Calculated properties

According to vdW-DF-cx, trigonal Ag2Se (#164) (remark: doubtful: it relaxed to a cell whose proportions differ from the given one's by over 8%) has an average volume per atom of 20.0 Å³ per atom. When Ag2Se (P212121) is measured, the volume is 19.80 Å³/atom (diffraction).
According to r2SCAN+SOC, BaCuSn3 (I4mm) (remark: doubtful: it includes the strain energy of another functional's geometry) has a formation energy from the elements of -0.42 eV atom⁻¹.
According to PET-MAD-S 1.6 (machine-learned potential), tetragonal Na2InGaS4 (#121) (remark: without LO-TO splitting) has a highest Γ-point phonon frequency of 336 1/cm.
At the HSE12s level, orthorhombic TaNb2N3 (#38) shows a density of states within about 0.2 eV of the Fermi energy of 0.026 states/eV per atom.
According to PET-OMAD-S (machine-learned potential), monoclinic InGa2AlN2P2 (#6) has a highest Γ-point phonon frequency of the simulation cell of 535.6 1/cm and an alloy formation enthalpy from the Amm2 parent compounds Ga3AlN2P2 and In3AlN2P2 of 14.00 meV/atom.
According to DFT (PBEsol), orthorhombic V5Pb (#65) (remark: without LO-TO splitting) has a highest Γ-point phonon frequency of 321 1/cm.
At the DFT (PBEsol) level, tetragonal FeNiSi2 (#123) shows a lowest q = 0 optical phonon frequency ν_opt (minus sign if imaginary) of 149.5 1/cm.
At the hybrid DFT (HSE06) level, tetragonal Sc2RuNi (#123) (remark: doubtful) shows a density of states within about 0.2 eV of the Fermi energy of 0.264 states/eV per atom and an average electron speed at the Fermi level of 5.203 10⁵ m/s.
According to N12, hexagonal Rb2AgAuTe2 (#187) (in the unit cell of K2AgAuTe2) has a lowest q = 0 optical phonon frequency ν_opt (minus sign if imaginary) of 43.60 1/cm.
According to PET-MAD-S 1.6+D3(BJ) (machine-learned potential), orthorhombic K3RbI4 (#65) (remark: without LO-TO splitting) has a highest Γ-point phonon frequency of 126 1/cm.
According to PET-OMat-S (machine-learned potential), tetragonal WZnAl2 (#119) (+2% biaxial strain in (001), no Poisson relaxation) has an E_strained − E_unstrained of 12.25 meV/atom and a direction-averaged in-plane stress σip (positive for tension) of 6.220 GPa.
According to r2SCAN+D3(BJ), Ti3S5O (P31m) (remark: doubtful: the cell and its end members may not have kept one structure) has an alloy formation enthalpy from the P-3m1 parent compounds TiS2 and TiO2 of 22.68 meV/atom.
According to RPA@r2SCAN, HfS (P63/mmc) (remark: doubtful: it includes the strain energy of another functional's geometry) has a formation energy from the elements of -1.57 eV atom⁻¹.
At the optPBE-vdW level, rhombohedral Ca2ScBiO6 (#148) shows a calculated band gap of 2.03 eV.
According to PET-OMat-S (machine-learned potential), tetragonal LaTi2Ni (#123) has a formation energy from the elements of 0.04 eV atom⁻¹.
According to DFT (PBEsol), cubic Co3PdMn4 (#229) has a calculated band gap of 0.00 eV.
At the DFT (r2SCAN) level, trigonal SnGeSiO6 (#149) (-4.5% biaxial strain in (0001), no Poisson relaxation) shows an ε(0) of 10.0.
According to DFT (PBEsol), cubic Ti2WZn (#225) has a formation energy from the elements of -0.09 eV atom⁻¹.
At the G0W0+BSE level, double perovskite Cs2NaYI6 (#225) shows a binding energy of the first direct exciton of 1.053 eV and a refractive index at 589 nm including excitonic effects of 1.938.
According to PET-OMat-S (machine-learned potential), trigonal Ti3MoAl2 (#164) has an arithmetic mean of the Voigt and Reuss shear moduli of 50.37 GPa, a modulus of elasticity (Hill average) of 134.2 GPa, an elastic constant C11 of 219.2 GPa, an elastic constant C12 of 114.8 GPa, an elastic constant C13 of 73.80 GPa and an elastic constant C33 of 235.8 GPa.
At the DFT (r2SCAN) level, BaAgCuZn (R3m) shows a density of states within about 0.2 eV of the Fermi energy of 0.519 states/eV per atom, a directionally averaged bare plasma frequency of 4.986 eV, an in-plane Drude plasma frequency of 5.768 eV, an ωp ∥ c of 2.835 eV, a (ρλ)_avg over directions of 14.71 10⁻¹⁶ Ω m² and a basal-plane resistivity scaling figure of merit (ρ0λ) of 11.71 10⁻¹⁶ Ω m².
According to DFT (r2SCAN), monoclinic CoSi (#12) has an average volume per atom of 10.6 Å³ per atom.
According to hybrid DFT (HSE06), trigonal CsSrBiBr6 (#149) has a calculated band gap of 4.51 eV.
According to DFT (r2SCAN), rhombohedral Pb2GeSi7 (#160) (remark: doubtful; metallic, and in good metals electrons carry most of the heat; the lattice part leaves out scattering by electrons, so may be too high) has a lattice thermal conductivity κL along c at 300 K of 11.35 W/(m·K).
According to DFT (PBEsol), Mg2CdZnS4 (P3m1) (remark: without LO-TO splitting) has a highest Γ-point phonon frequency of 391 1/cm.
According to AFQMC, monoclinic AlAsSe3 (#12) has a crystal binding energy relative to isolated atoms of 3.372 eV atom⁻¹.
According to hybrid DFT (HSE06), tetragonal CaMgBi (#139) has an elastic constant C33 of 82.89 GPa, an elastic constant C44 of 21.84 GPa, a Poisson's ratio (Voigt–Reuss–Hill average) of 0.231, a polycrystalline longitudinal sound velocity of 3.763 km s⁻¹, a vt (polycrystal) of 2.225 km s⁻¹ and a Debye characteristic temperature from elastic data of 240.8 K.
At the MS2 level, orthorhombic TiGe (#44) (in the unit cell of SnGe) shows a magnetic moment of 0.73 μB per atom.
At the DFT (PBEsol) level, CuNiO2 (C2/m) shows a density of states within about 0.4 eV of the Fermi energy of 0.397 states/eV per atom, a spin polarization P close to the Fermi level of 50.20 % and a maximum site-projected spin moment of 1.099 μB.
According to SevenNet-l3i5 (machine-learned potential), Mg2Hg4Se5S (Cm) (+1.5% biaxial strain in the (100) plane) has an average volume per atom of 29.3 Å³ per atom.
At the MACE-MPA-0 (machine-learned potential) level, monoclinic Sr3Al2As4 (#15) shows an average volume per atom of 27.2 Å³ per atom.
According to HSE06+D3(BJ), orthorhombic RuNO2F6 (#65) (under an applied pressure of 3 GPa) has a magnetic moment of 0.30 μB per atom.